Calculated properties

Within r²SCAN, SrCu2O2 in I41/amd (NM calculation) is found to have a volume of 14.6 Å³ per atom.

cobalt phosphoselenide in Pmn21 was studied in r²SCAN, where its volume equals 14.9 Å³ per atom.

Within r2SCAN+rVV10, CuSc2Te2F4 in C2/m is found to have a volume of 20.1 Å³ per atom.

Within r²SCAN, calcium selenate in Ima2 is found to have a volume of 15.6 Å³ per atom.

ZnScN in P4/nmm was studied in r²SCAN, where its volume equals 12.4 Å³ per atom.

MnP-type palladium monosilicide was studied in r²SCAN, where its volume equals 14.8 Å³ per atom. Measurements on it find a volume of 14.65 Å³/atom (diffraction).

Within r²SCAN, Mg2ZnO3 in R3m is found to have a volume of 11.8 Å³ per atom.

Within r²SCAN, CaBeO2 in I-42d is found to have a volume of 10.1 Å³ per atom.

CoAlB in Pmmm was studied in r²SCAN, where its volume equals 9.8 Å³ per atom.

molybdenum tetrafluoride in P21/c was studied in r2SCAN+U+rVV10, where its volume equals 12.9 Å³ per atom.

Within r2SCAN+rVV10, Au2IrWSe6 in P21/m is found to have a volume of 21.8 Å³ per atom.

LaYMo2N6 in Pbcn was studied in r²SCAN, where its volume equals 15.5 Å³ per atom.

K2GeO2S in Cmcm was studied in r2SCAN+rVV10, where its volume equals 18.0 Å³ per atom.

Within r²SCAN, LuFeSi2 in Cmcm is found to have a volume of 16.0 Å³ per atom.

C14H6N6Se in P-1 was studied in rev-vdW-DF2, where its volume equals 10.6 Å³ per atom.

palmierite-type strontium orthovanadate was studied in r²SCAN, where its volume equals 14.1 Å³ per atom. Experiment gives it a volume of 14.10 Å³/atom (diffraction).

Within r²SCAN, Mn2Co4Ga in P63/mmc is found to have a volume of 12.1 Å³ per atom.

Sc2GaB2 in P-3m1 was studied in r²SCAN, where its volume equals 14.4 Å³ per atom.

Within PBEsol, ZrTiMn4 in F-43m is found to have a volume of 13.1 Å³ per atom.

Within r²SCAN, NbWCo2 in P-3 is found to have a volume of 14.0 Å³ per atom.

Al3WO6 in R32 was studied in r²SCAN, where its volume equals 9.2 Å³ per atom.

Within r²SCAN, Hf2B in Cmcm is found to have a volume of 16.1 Å³ per atom.

NaAgFe2S4 in Pc was studied in r²SCAN, where its volume equals 22.3 Å³ per atom.

NaNi3O6 in C2/m was studied in r2SCAN+U+rVV10, where its volume equals 11.2 Å³ per atom.